{"compound": "ScFe", "space_group": "Pm-3m", "method": "GGA-PBEsol", "net spin moment [μB per atom]": 0.37}
{"compound": "L12 MnNi3", "space_group": "Pm-3m", "system": "+2% strain applied along the [110] axis", "expt.": "unstrained MnNi3 (Cu3Au type, Pm-3m): saturation moment per atom 1.1 μB (0 K, ordered)", "method": "rVV10+SOC", "net spin moment [μB per atom]": 1.19}
{"compound": "ilmenite-type MnNiO3", "system": "(0001) plane strained biaxially by -3%, remaining dimensions unchanged", "expt.": "unstrained MnNiO3 (R-3): saturation moment per atom 0.088 μB (298 K, room temperature, not ground state)", "method": "r2SCAN+rVV10", "net spin moment [μB per atom]": 0.20}
{"compound": "CaCoAuGe2", "space_group": "F222", "method": "HSE06 hybrid DFT", "net spin moment [μB per atom]": 0.40}
{"compound": "BaNdN", "space_group": "P4/nmm", "method": "GGA-PBEsol", "net spin moment [μB per atom]": 1.05}
{"compound": "Mn3FeAl4", "space_group": "P4/mmm", "system": "+1.5% biaxial strain in the (110) plane", "method": "v2-sregTM", "net spin moment [μB per atom]": 0.78}
{"compound": "Fe8Co2SnSi", "space_group": "I4/mmm", "method": "r2SCAN meta-GGA", "net spin moment [μB per atom]": 2.00}
{"compound": "full-Heusler MnCo2Al", "expt.": "saturation moment per atom 1.002 μB (polycrystal, 4.2 K, magnetisation at 70 kOe)", "method": "AM05", "net spin moment [μB per atom]": 1.01}